Calculated properties

1. CaSrGe2O6 in P4/mmm: WC (remark: doubtful: it includes the strain energy of another functional's geometry) formation energy per atom -2.29 eV atom⁻¹
2. NbMoS₂Se₂ in P3m1: GFN1-xTB (tight binding) V/N 17.9 Å3/atom
3. KPb₂PCl₂ in P6̄m2: DFT-PBEsol elastic constant C33 67.53 GPa, elastic constant C44 19.39 GPa
4. FeNbO₂Se₂ in P2/m, FM spin arrangement: DFT-PBEsol D(E) averaged from about 0.4 eV below to about 0.4 eV above E_F 0.570 states/eV per atom, spin polarization ratio near the Fermi energy -31.50 %, highest spin magnetic moment among all atomic sites 2.964 μB
5. CoPd₂Ni₃ in C2: DFT-PBEsol cell parameter a 7.756 Å, b-axis length 4.492 Å, lattice constant c 4.864 Å, ρ 10.35 g/cm3, average nearest-neighbour interatomic distance 2.516 Å, cell angle beta (conventional cell) 122.0 degrees
6. NaPbI₃ in Pm3̄m: MS2 formation energy per atom -0.80 eV atom⁻¹
7. InGaTe2 in P4/ncc: vdW-DF-cx (remark: doubtful: it includes the strain energy of another functional's geometry) formation energy per atom -0.32 eV atom⁻¹
8. PbSiGe₂ in R3m, at the lattice parameters of SnSiGe₂: DFT-PBEsol D(E) averaged from about 0.2 eV below to about 0.2 eV above E_F 0.128 states/eV per atom
9. HfNb₂CN₂ in I4mm: MACE-MPA-0 (machine-learned potential) lowest zone-center optical phonon frequency (negative if imaginary) 89.43 cm⁻¹
10. LiAu₂SbI₆ in P4/m: PBE+D3(BJ) lowest zone-center optical phonon frequency (negative if imaginary) -69.68 cm⁻¹
11. PbF₂ in P4₁2₁2, at the lattice parameters of SnF₂: HSE06@PBE computed band gap 5.41 eV [experimental value: unstrained PbF2 (CaF2 type, Fm-3m): band gap 5.0 eV (approximate)]
12. wurtzite GaP, +3% (0001) biaxial strain, out-of-plane dimension fixed: HSE06@PBE computed minimum direct energy gap 1.557 eV [experimental value: GaP (P63mc): band gap 2.19 eV (nanostructure, film, 10 K, photoluminescence excitation)]
13. Cd₄TeSe₃ in P4̄3m, at the lattice parameters of Hg₄TeSe₃: DFT-HSE06 computed band gap 1.40 eV
14. MnRuPtPd in Pmmm: DFT-PBE (remark: not the ground state) formation energy per atom -0.04 eV atom⁻¹
15. HfNiSi₂ in Pmma, 6 GPa: BLYP D(E) averaged from about 0.2 eV below to about 0.2 eV above E_F 0.456 states/eV per atom
16. LiNi₂P in P3̄c1: DFT-PBE cell parameter a 6.731 Å, lattice constant c 6.747 Å